EAM (force field) gives intermetallic TiCu [R-3m, rhombohedral] (remark: doubtful: it relaxed to a cell whose proportions differ from the given one's by over 8%) a volume of 15.0 Å³ per atom. When TiCu (P4/mmm) is measured, the volume is 14.08 Å³/atom (diffraction).
rev-vdW-DF2 predicts that AsI3 [R-3] (at 1 GPa) has a volume of 34.8 Å³ per atom. In the lab, AsI3 (R-3) at ambient pressure shows a volume of 40.19 Å³/atom (diffraction).
SevenNet-l3i5 (machine-learned potential) gives ordered CdS<sub>0.5</sub>Se<sub>0.5</sub> [R3m, rhombohedral] (R3m ordered phase, 25% dissimilar pairs) a volume of 28.0 Å³ per atom.
DFT (PBEsol) predicts that Al4P3As [Cm] has a volume of 21.0 Å³ per atom.
r²SCAN+rVV10 gives Al2B2N3P [P-6m2] a volume of 15.3 Å³ per atom.
DFT (PBE) gives PbVO<sub>2</sub>S [P4/mmm, tetragonal] a volume of 15.0 Å³ per atom.
r²SCAN+D4 predicts that AlBAs<sub>2</sub> [R3m, rhombohedral] has a volume of 18.1 Å³ per atom.
SevenNet-l3i5 (machine-learned potential) predicts that ordered Ge<sub>0.125</sub>Si<sub>0.875</sub> [Pmm2, orthorhombic] has a volume of 20.8 Å³ per atom.
DFT (PBEsol) gives SnBi2Se4 [F222] a volume of 28.5 Å³ per atom.
r2SCAN meta-GGA gives the iron nickel germanide FeNi<sub>2</sub>Ge [P4/mmm, tetragonal] (under biaxial strain of -1% in the (001) plane) (remark: not the ground state; doubtful) a volume of 11.4 Å³ per atom.
DFT-LDA predicts that intermetallic Ni<sub>6</sub>AlSn<sub>2</sub> [P-62m, hexagonal] has a volume of 12.6 Å³ per atom.
rigid-ion Morse (force field) predicts that rutile SnO2 [P42/mnm] (-1.5% uniaxial strain along [001]) has a volume of 11.9 Å³ per atom. As measured, unstrained SnO2 (P42/mnm) has a volume of 11.91 Å³/atom (diffraction).